DFT results

| crystal | space group | case | functional | remark | result | expt. |
|---|---|---|---|---|---|---|
| TaS2 | - | 2D form, -1.5% equibiaxial in-plane strain | PBEsol | - | lowest optical phonon frequency at Γ (imaginary shown as negative) 232.5 cm-1 | - |
| MoSSe | - | 2D form | PET-OMAD-S (machine-learned potential) | - | lowest optical phonon frequency at Γ (imaginary shown as negative) 122.4 cm-1 | - |
| ReO3-type WO3 | - | -1% [110] uniaxial strain | MACE-MPA-0 (machine-learned potential) | - | lowest optical phonon frequency at Γ (imaginary shown as negative) -107.6 cm-1 | - |
| Zr2TiVSi4 | Pmm2 | - | MACE-MPA-0 (machine-learned potential) | - | lowest optical phonon frequency at Γ (imaginary shown as negative) 60.33 cm-1 | - |
| AlSb | Cmcm | -3% uniaxial strain along [010] | PBEsol | - | lowest optical phonon frequency at Γ (imaginary shown as negative) 62.91 cm-1 | - |
| tetragonal GaScYN3 | I4mm, #107 | - | MACE-MPA-0 (machine-learned potential) | - | lowest optical phonon frequency at Γ (imaginary shown as negative) -191.2 cm-1 | - |
| Hg5S2Se2Te | Imm2 | - | SevenNet-l3i5 (machine-learned potential) | - | lowest optical phonon frequency at Γ (imaginary shown as negative) 18.29 cm-1 | - |
| tetragonal ZrHfO4 | P-4m2, #115 | +3% [001] uniaxial strain | PBE | doubtful | lowest optical phonon frequency at Γ (imaginary shown as negative) 37.55 cm-1 | - |
| rhombohedral Ag2I3 | R-3c, #167 | - | GFN1-xTB (tight binding) | - | lowest optical phonon frequency at Γ (imaginary shown as negative) -42.53 cm-1 | - |
| rhombohedral Tl2ClI | R-3m, #166 | lattice parameters set to K2ClI values | PBEsol | - | lowest optical phonon frequency at Γ (imaginary shown as negative) 34.61 cm-1 | - |
| La2YAlO6 | P4/mmm | - | PET-OMat-S (machine-learned potential) | - | lowest optical phonon frequency at Γ (imaginary shown as negative) -264.8 cm-1 | - |
| orthorhombic Co3Fe2Mn | Pmmm, #47 | - | MEAM (force field) | - | lowest optical phonon frequency at Γ (imaginary shown as negative) 88.53 cm-1 | - |
| cubic AlZr2Hf | Fm-3m, #225 | - | PET-OMat-S (machine-learned potential) | - | lowest optical phonon frequency at Γ (imaginary shown as negative) 111.2 cm-1 | - |
| hexagonal GeO2 | P6_222, #180 | lattice parameters set to TiO2 values | PBEsol | - | lowest optical phonon frequency at Γ (imaginary shown as negative) 83.51 cm-1; direction-averaged optical dielectric constant 3.151; directionally averaged long-wavelength refractive index 1.775; ne − no 0.019 | unstrained GeO2 (P42/mnm): electronic permittivity = 4.4 (along c); unstrained GeO2 (hexagonal, P3121): size of the birefringence = 0.04; unstrained GeO2 (quartz, P3121): refractive index = 1.735 |
| NaGa4 | I4/mmm | -3.6% biaxial strain in the (001) plane | PBEsol | - | lowest optical phonon frequency at Γ (imaginary shown as negative) 68.68 cm-1 | - |
| TaAsCl | - | 2D form, uniaxial strain of +3.2% parallel to the shortest primitive vector | PBE | doubtful: the cells may differ in a second way, such as a distortion that only some of them made, so their differences needn't come from the stated change | lowest optical phonon frequency at Γ (imaginary shown as negative) 81.22 cm-1 | - |